Simulation summary

barium diselenide [C2/c] by DFT-PBEsol → mean atomic volume 31.9 Å³ per atom [experiment: volume 33.10 Å³/atom (diffraction)]
HfZr$_{3}$O$_{8}$ [P422] by DFT-r2SCAN → mean atomic volume 11.1 Å³ per atom
AuSn5P4 [I4/mmm] by DFT-r2SCAN → mean atomic volume 21.8 Å³ per atom
NiAg$_{2}$Cu$_{4}$ [Cm] by DFT-HSE06 → mean atomic volume 13.4 Å³ per atom
CaMn$_{2}$Bi$_{2}$ [P2$_{1}$/m] by DFT-PBEsol (remark: not the ground state) → mean atomic volume 23.5 Å³ per atom
Pt$_{2}$AgB [P2$_{1}$/m] by DFT-r2SCAN → mean atomic volume 13.9 Å³ per atom
La$_{3}$Y$_{2}$ [R$\bar{3}$m] by DFT-PBEsol → mean atomic volume 32.9 Å³ per atom
orthorhombic LaInO3 [Pnma] by DFT-r2SCAN → mean atomic volume 14.1 Å³ per atom [experiment: volume 13.97 Å³/atom (295 K, diffraction)]
CsKCd$_{2}$Sb$_{2}$ [C2/m] by DFT-PBEsol → mean atomic volume 36.4 Å³ per atom
MgScNO [P4/mmm] by HISS → mean atomic volume 10.4 Å³ per atom
Nb$_{3}$VTe$_{8}$ [R$\bar{3}$m] by rVV10 (remark: not the ground state) → mean atomic volume 28.2 Å³ per atom
Al$_{3}$Ga$_{3}$NP$_{3}$As$_{2}$ [Pm] by GFN1-xTB (tight binding) → mean atomic volume 20.4 Å³ per atom
La$_{6}$PS$_{5}$ [C2/m] by DFT-PBEsol → mean atomic volume 24.8 Å³ per atom
LaSF [P4/nmm] by DFT-r2SCAN → mean atomic volume 19.0 Å³ per atom [experiment: volume 19.09 Å³/atom (diffraction)]
Mg$_{2}$AuAl [Fmmm] by PET-MAD-S 1.6 (machine-learned potential) → mean atomic volume 17.7 Å³ per atom
TiCo8 [C2/m] by DFT-r2SCAN (remark: doubtful) → mean atomic volume 11.3 Å³ per atom